[hybrid DFT (HSE06)] zinc diphosphide (space group Pna2₁): calculated energy band gap = 2.20 eV [observed: ZnP2 (P41212): band gap 2.14 eV (300 K, indirect absorption edge)]